Calculated properties

We ran r²SCAN+U on AgMnCl3 [Pm-3m] and found that its maximum local magnetic moment is 4.39 μ_B, its saturation magnetisation μ_0M_s is 0.00 T and its energy advantage of parallel spin alignment over the best alternative arrangement is -60 meV per magnetic atom.

When CmHfTa3C5 [R3m] is calculated with HSE06, the maximum local magnetic moment is 6.47 μ_B, the saturation magnetisation μ_0M_s is 0.67 T and the energy advantage of parallel spin alignment over the best alternative arrangement is 7 meV per magnetic atom.

When Na4CrSeBr3 [P4/nmm] is calculated with r2SCAN, the maximum local magnetic moment is 3.77 μ_B, the saturation magnetisation μ_0M_s is 0.00 T and the energy advantage of parallel spin alignment over the best alternative arrangement is -541 meV per magnetic atom.

When Mn2PdPt [I4/mmm] is calculated with PBE, the maximum local magnetic moment is 3.73 μ_B, the saturation magnetisation μ_0M_s is 0.00 T, the magnitude of the spin polarization at the Fermi level is 0.0 % and the energy advantage of parallel spin alignment over the best alternative arrangement is -281 meV per magnetic atom. Experimentally, Mn2PdPt (L1_0 (CuAu-I type), Pt/Pd disordered, P4/mmm) has an ordered moment of 4.093 μB (for Mn, 296 K, neutron powder diffraction).

We ran r2SCAN on MnPoO3 [Pnma] and found that its maximum local magnetic moment is 4.14 μ_B, its saturation magnetisation μ_0M_s is 0.00 T and its energy advantage of parallel spin alignment over the best alternative arrangement is -48 meV per magnetic atom.

When KMgMoF6 [Pmma] is calculated with r2SCAN, the maximum local magnetic moment is 1.66 μ_B, the saturation magnetisation μ_0M_s is 0.00 T and the energy advantage of parallel spin alignment over the best alternative arrangement is -113 meV per magnetic atom.

We ran PBE on CoPd2 [I4/mcm] and found that its maximum local magnetic moment is 2.03 μ_B, its saturation magnetisation μ_0M_s is 0.70 T, its magnitude of the spin polarization at the Fermi level is 76 % and its energy advantage of parallel spin alignment over the best alternative arrangement is 42 meV per magnetic atom.

When NaCuMn2O6 [P63/mcm] is calculated with r2SCAN, the maximum local magnetic moment is 2.54 μ_B, the saturation magnetisation μ_0M_s is 0.00 T and the energy advantage of parallel spin alignment over the best alternative arrangement is -81 meV per magnetic atom.